Calculated properties

GeNSc3 (Pm-3m), pressurized to 6 GPa | HSE06 hybrid DFT | volume per atom: 15.6 Å3/atom
Al2CoRu (P4/mmm), with the lattice vectors of FeCoAl2 | r2SCAN meta-GGA | net magnetic moment μ: 0.00 μB per atom
AgAlScZn (F-43m), with the lattice vectors of ScCuZnAl | MACE-MPA-0 (machine-learned potential) | bulk modulus B0: 145 GPa
bcc W | rev-vdW-DF2 | volume per atom: 15.9 Å3/atom [experiment: volume 15.85 Å³/atom (298 K, diffraction)]
In5GaSe8 (I-4), on the lattice of In5GaS8 | HSE06 hybrid DFT | D(E) averaged from about 0.4 eV below to about 0.4 eV above EF: 0.162 states/eV per atom
BaTiPb2O6 (F-43m) | HSE06 hybrid DFT | formation energy per atom: -2.04 eV atom⁻¹
SiO2 (P21) | MS0 | conduction-band effective mass: 0.56 m₀ [experiment: SiO2 (amorphous): electron mass 0.5 m_e (film, tunnelling effective mass, thermally grown thin oxide, Fowler-Nordheim tunnelling)]
InPd4Sc2Zn (R-3m) | OFR2 (remark: doubtful: it includes the strain energy of another functional's geometry) | formation energy per atom: -0.80 eV atom⁻¹
Li5PTe (P4/mmm), with the lattice vectors of Li5PSe | DFT-LDA | conduction-band effective mass: 0.45 m₀
HfTe4Ti (P2/m) | rVV10 | volume per atom: 29.6 Å3/atom
MoS2Se2Sn (Pm), pressurized to 4 GPa | PBEsol+DMFT | maximum dynamically screened moment of a d shell in the paramagnetic state: 0.333 μ_B | maximum equal-time d-shell moment: 1.853 μ_B | quasiparticle mass renormalization: 1.197
CaF6Si (R-3), +2% [0001] uniaxial strain | HSE06+BSE | median photon energy of the optical transitions: 13.41 eV